First-principles data

We ran r2SCAN on Cr2Fe2PtNi3 (I4mm) (remark: doubtful: it relaxed to a cell whose proportions differ from the given one's by over 8%; without LO-TO splitting) and found that its highest-frequency Γ mode without LO–TO splitting is 293 cm^-1.
When Ag9Pt (Pmmm) is calculated with PET-MAD-S 1.6 (machine-learned potential) (remark: without LO-TO splitting), the highest-frequency Γ mode without LO–TO splitting is 162 cm^-1.
When Mg2In2O5 (P63/mmc) is calculated with PBEsol (remark: without LO-TO splitting), the highest-frequency Γ mode without LO–TO splitting is 671 cm^-1.
We ran MACE-MPA-0 (machine-learned potential) on Ru3Mo3Ni2 (P4mm) (remark: without LO-TO splitting) and found that its highest-frequency Γ mode without LO–TO splitting is 219 cm^-1.
When C20H20F6O4PS12 (P-1) (at 1.5 GPa) is calculated with r2SCAN+D3(BJ) (remark: without LO-TO splitting), the highest-frequency Γ mode without LO–TO splitting is 3185 cm^-1.
When Pd6AuCu2Sn3 (Pmmm) (-2.25% biaxial strain in the (010) plane, other dimensions held) is calculated with r2SCAN (remark: without LO-TO splitting), the highest-frequency Γ mode without LO–TO splitting is 221 cm^-1.
We ran SevenNet-l3i5 (machine-learned potential) on La4N2O3 (C2/m) (remark: without LO-TO splitting) and found that its highest-frequency Γ mode without LO–TO splitting is 543 cm^-1.
When LaRu2In2B (P4/mmm) is calculated with PET-OMat-S (machine-learned potential) (remark: without LO-TO splitting), the highest-frequency Γ mode without LO–TO splitting is 443 cm^-1.
When RhSeBr (P3m1) is calculated with LDA (remark: without LO-TO splitting), the highest-frequency Γ mode without LO–TO splitting is 289 cm^-1.
When Ba2CoAl (R3m) is calculated with PET-OMat-S (machine-learned potential) (remark: without LO-TO splitting), the highest-frequency Γ mode without LO–TO splitting is 263 cm^-1.
When CrCu5 (Cmmm) is calculated with MACE-MPA-0 (machine-learned potential) (remark: without LO-TO splitting), the highest-frequency Γ mode without LO–TO splitting is 238 cm^-1.
When V7Ni (Im-3m) is calculated with HSE06 (remark: without LO-TO splitting), the highest-frequency Γ mode without LO–TO splitting is 301 cm^-1.
We ran LDA on PtPd2Au (P4/mmm) (remark: without LO-TO splitting) and found that its highest-frequency Γ mode without LO–TO splitting is 212 cm^-1.
We ran PBEsol on FePtF6 (P-31c) (remark: without LO-TO splitting) and found that its highest-frequency Γ mode without LO–TO splitting is 534 cm^-1.
We ran HSE06 on LaPtAs (I41md) (remark: without LO-TO splitting) and found that its highest-frequency Γ mode without LO–TO splitting is 235 cm^-1.
When CaMnTeSO8 (P3m1) is calculated with PET-OMat-S (machine-learned potential) (remark: without LO-TO splitting), the highest-frequency Γ mode without LO–TO splitting is 1076 cm^-1.
When LaPd5 (F-43m) is calculated with PBEsol (remark: without LO-TO splitting), the highest-frequency Γ mode without LO–TO splitting is 285 cm^-1.
We ran MACE-MPA-0 (machine-learned potential) on AgCu5 (P-3m1) (remark: without LO-TO splitting) and found that its highest-frequency Γ mode without LO–TO splitting is 234 cm^-1.
We ran PET-OMat-S (machine-learned potential) on Ti2Ni3Rh3 (R-3m) (remark: without LO-TO splitting) and found that its highest-frequency Γ mode without LO–TO splitting is 286 cm^-1.
When Cu5Zn4Pb (P4/mmm) is calculated with PBEsol (remark: without LO-TO splitting), the highest-frequency Γ mode without LO–TO splitting is 202 cm^-1.
When BaRhPO6 (P-31c) is calculated with MACE-MPA-0 (machine-learned potential) (remark: without LO-TO splitting), the highest-frequency Γ mode without LO–TO splitting is 684 cm^-1.
When hexalithium uranate (Li6UO6) (R-3m) is calculated with PBEsol (remark: without LO-TO splitting), the highest-frequency Γ mode without LO–TO splitting is 708 cm^-1.
When TaV2Mo3 (I4/mmm) is calculated with PET-MAD-S 1.6 (machine-learned potential) (remark: without LO-TO splitting), the highest-frequency Γ mode without LO–TO splitting is 252 cm^-1.
When ordered Cd0.5Zn0.5GeO2 (Cmmm) is calculated with SevenNet-0 (machine-learned potential) (remark: without LO-TO splitting), the highest-frequency Γ mode without LO–TO splitting is 501 cm^-1.
We ran r2SCAN+D3(BJ) on Zr3Pt4P4 (I-42m) (remark: without LO-TO splitting) and found that its highest-frequency Γ mode without LO–TO splitting is 333 cm^-1.
We ran SevenNet-l3i5 (machine-learned potential) on Hf2MnSe4 (C2/m) (remark: without LO-TO splitting) and found that its highest-frequency Γ mode without LO–TO splitting is 208 cm^-1.
We ran SevenNet-0 (machine-learned potential) on Mn2CoCd (F-43m) (remark: not the ground state; without LO-TO splitting) and found that its highest-frequency Γ mode without LO–TO splitting is 202 cm^-1.
We ran r2SCAN+D3(BJ) on LiBi4Ta3O14 (C2/c) (remark: without LO-TO splitting) and found that its highest-frequency Γ mode without LO–TO splitting is 878 cm^-1.
We ran PBEsol on anatase titania (remark: without LO-TO splitting) and found that its highest-frequency Γ mode without LO–TO splitting is 621 cm^-1. In experiments on TiO2 (I41/amd), the highest zone-centre phonon is 639 cm⁻¹ (anatase, powder, Raman).
When KCaNb2O6 (Cmmm) is calculated with SevenNet-0 (machine-learned potential) (remark: without LO-TO splitting), the highest-frequency Γ mode without LO–TO splitting is 665 cm^-1.
When Rb2BaZn2S4 (C2/m) is calculated with r2SCAN (remark: without LO-TO splitting), the highest-frequency Γ mode without LO–TO splitting is 324 cm^-1.
When ordered In0.5Ga0.5As (P3m1) is calculated with vdW-DF2 (remark: without LO-TO splitting), the highest-frequency Γ mode without LO–TO splitting is 209 cm^-1.